DFT results

crystal	symmetry	case	method	remark	result	observed
2H-silver	-	+4.5% shear strain between [0001] and [11-20]	PBEsol	-	lowest optical phonon frequency at Γ (imaginary shown as negative) 65.65 cm⁻¹	-
HfZr2Se3S3	P1	-	r2SCAN+D3(BJ)	doubtful	average electron effective mass 0.61 mₑ	-
Bi3InSe6	R3m	-	PET-OMAD-S+D3(BJ) (machine-learned potential)	without LO-TO splitting	ω_max(Γ) 194 cm⁻¹	-
anticotunnite sodium sulphide	-	-	MACE-MPA-0+D3(BJ) (machine-learned potential)	-	volume 20.4 Å³ per atom	Na2S (Fm-3m): volume = 23.39 Å³/atom (diffraction)
ordered MgCl0.5I1.5	Pm, #6	-	r2SCAN+D3(BJ)	-	volume 31.9 Å³ per atom	-
ordered Sn0.125Ge0.125Si0.75	Cm, #8	-	r2SCAN0	-	calculated E_gap 1.57 eV	-
BaSrZnAsSb	Pm, #6	-	MACE-MPA-0 (machine-learned potential)	-	compression modulus 30 GPa	-
Ti2CuAg3	P-6m2, #187	+1.5% biaxial strain in the (11-20) plane, other dimensions held	r²SCAN	-	lowest optical phonon frequency at Γ (imaginary shown as negative) 38.44 cm⁻¹	-
InAl2Ga3N6	P1, #1	-	PBEsol	-	empirical-model Hv 14.95 GPa; longitudinal wave velocity of the polycrystalline aggregate 7.572 km/s; polycrystalline shear wave velocity 4.247 km/s; Debye temperature Θ_D from the average sound velocity 620.8 K	-
B3N2P	Imm2, #44	+3.6% biaxial strain in the (100) plane, other dimensions held	evGW0@r2SCAN	-	calculated E_gap 1.65 eV	-
Sc3AsS2Se4	Cm	-	r2SCAN+D3(BJ)	-	ρ 4.320 g/cm3; mean NN distance 2.538 angstrom; lattice constant a 18.59 angstrom; unit-cell edge length b 3.744 angstrom; c-axis lattice parameter 6.556 angstrom; conventional unit cell angle β 96.61 °	-
BaSrCaB2O6	Cm, #8	-	SevenNet-0 (machine-learned potential)	-	Voigt–Reuss–Hill shear modulus 34.89 GPa; aggregate Young's modulus Y (VRH) 90.88 GPa; maximum zone-centre vibrational frequency of the computational cell 1200 cm⁻¹; Poisson's ratio (Voigt–Reuss–Hill average) 0.302; longitudinal wave velocity of the polycrystalline aggregate 5.399 km/s; polycrystalline shear wave velocity 2.874 km/s	-
TiGaB	P-6m2, #187	-0.5% biaxial strain in the (0001) plane	PBEsol	without LO-TO splitting	ω_max(Γ) 657 cm⁻¹	-
HfRh2Cu	Fm-3m	-	PBEsol	-	ΔE_f -0.57 eV per atom	-
AlIn3PAsSb2	Cm	-	r²SCAN	-	ΔE_f -0.28 eV per atom	-
GaAlP2	R3m	+1.5% biaxial strain in the (0001) plane	PET-OMAD-S (machine-learned potential)	-	volume 20.7 Å³ per atom	-
Ta5Al	Cmmm	-	r²SCAN	without LO-TO splitting	ω_max(Γ) 302 cm⁻¹	-
gallium monoxide (GaO)	F-43m, #216	-	PBEsol+D3	-	density of states within about 0.2 eV of the Fermi energy 0.365 states/eV per atom; Fermi velocity averaged over the Fermi surface 6.205 10⁵ m/s; total energy with respect to the Immm structure 500.4 meV per atom	-
ordered Hf3Te1.5Se0.5	Amm2, #38	-	optB88-vdW	-	calculated E_gap 0.00 eV	-
Na2Ga2O2SSe	Pm, #6	+2% biaxial strain in the (001) plane, other dimensions held	evGW0@r2SCAN	-	calculated E_gap 4.44 eV	-
NaGaSn	P63/mmc, #194	-	HSE06	-	calculated E_g^dir 0.693 eV	-
BaAuSn	P63/mmc, #194	-	PET-MAD-S 1.6 (machine-learned potential)	-	compression modulus 43 GPa	-
KZrAsO5	C2/c, #15	-	PBEsol	-	lowest optical phonon frequency at Γ (imaginary shown as negative) 69.46 cm⁻¹; direction-averaged optical dielectric constant 3.667; long-wavelength refractive index n_∞ averaged over polarisation directions 1.915	-
MoNi2	Fd-3m, #227	-	LDA	-	density of states within about 0.2 eV of the Fermi energy 1.314 states/eV per atom	-